## PbSnCs$_4$Cl$_{12}$ (space group P4/mmm)
DFT (PBEsol) results
formation energy per atom: -1.52 eV atom⁻¹

## La2S3 (space group Pnma)
HSE03 results
computed E$_g$^dir: 1.388 eV
experimental value: La2S3 (γ, Th3P4-defect structure, I-43d): optical gap 2.8 eV

## B6N5Sb (space group Cm)
PBE+D3(BJ) results
electronic density of states near the Fermi level (within about 0.4 eV): 0.076 states/eV per atom

## AlLiK$_8$P$_4$ (space group C2/m), under biaxial strain of +1.5% in the (010) plane, other dimensions fixed
DFT (PBE) results
strain energy: 1.469 meV/atom
avg. in-plane stress (+ = tension): 0.463 GPa

## Sn$_3$Zn$_2$O$_8$ (space group P6$_3$mc), -3% biaxial strain parallel to (0001)
HSE06@PBE results
computed band gap E$_g$: 3.48 eV

## NbSiC2 (space group P3m1), P3m1 order with 38% unlike pairs
PET-MAD-S 1.6 (machine-learned potential) results
G$_{Hill}$: 91.09 GPa
VRH Young's modulus: 236.8 GPa
maximum zone-centre vibrational frequency of the computational cell: 841.0 cm⁻¹
energy relative to the P63mc ordering: -38.77 meV/atom

## NiCoFe$_2$ (space group Pmm2), cell parameters taken from Fe$_2$PdNi
DFT (PBEsol) results
magnetization M: 1.95 μ_B/atom

## TaSi3C2Ge2 (space group P3m1), at 6 GPa
rev-vdW-DF2 results
calculated density: 6.317 g/cm³
⟨d$_{NN}$⟩: 2.116 Å
Ta-site bond distance averaged over the first neighbor shell: 2.088 Å

## Ni$_3$VTe$_8$, sheet, isotropic in-plane strain of +0.75%
r2SCAN meta-GGA results
electronic density of states near the Fermi level (within about 0.2 eV): 0.509 states/eV per atom
spin polarisation near the Fermi level: 27.58 %
largest atomic spin magnetic moment: 1.650 μ_B

## ScNbFe4 (space group P-6m2), at 2.5 GPa
revPBE results
magnetization M: 0.96 μ_B/atom
experimental value: Sc0.5Nb0.5Fe2 (alloy, P63/mmc) at ambient pressure: saturation moment per atom 0.1433 μB (4 K, magnetometry)

## AlSc$_2$Y$_2$N$_5$ (space group Cm), ε_[100] = -1.2%, uniaxial
DFT (PBEsol) results
lattice parameter along the a axis: 10.00 Å
unit-cell edge length b: 4.629 Å
c-axis length: 7.135 Å
calculated density: 5.036 g/cm³
⟨d$_{NN}$⟩: 2.139 Å
smallest first-neighbour distance of aluminum: 2.003 Å

## Ba$_2$OI$_2$ (space group Ibam), -1.5% biaxial strain parallel to (001)
DFT (PBE) results
lattice parameter along the a axis: 7.644 Å
unit-cell edge length b: 13.83 Å
c-axis length: 6.925 Å
calculated density: 4.941 g/cm³
⟨d$_{NN}$⟩: 2.951 Å
smallest first-neighbour distance of barium: 2.540 Å
experimental value: Ba2OI2 (Ibam): a = 7.472 Å (single crystal, 173 K, single-crystal X-ray diffraction, on the paper's own axes)

## ZnHgSe$_2$ (space group P6$_3$mc)
Stillinger-Weber (force field) results
remark: without LO-TO splitting
highest phonon wavenumber at q = 0 (without LO–TO splitting): 317 cm⁻¹

## NbS2, sheet
DFT (PBE) results
⟨d$_{NN}$⟩: 2.483 Å
thickness t measured between outermost atomic centres: 3.079 Å
lattice parameter along the a axis: 3.375 Å
⟨d⟩ from the Nb site to its 6 NNs: 2.483 Å

## ZrHfN$_2$ (space group C2/m), ε_[100] = +1%, uniaxial
DFT (PBE) results
lattice parameter along the a axis: 10.81 Å
unit-cell edge length b: 3.217 Å
c-axis length: 11.17 Å
calculated density: 10.34 g/cm³
⟨d$_{NN}$⟩: 2.264 Å
smallest first-neighbour distance of nitrogen: 2.249 Å

## GeSiO$_4$ (space group Pmn2$_1$), under biaxial strain of +2.4% in the (001) plane, other dimensions fixed
DFT (PBE) results
average electron effective mass: 0.31 mₑ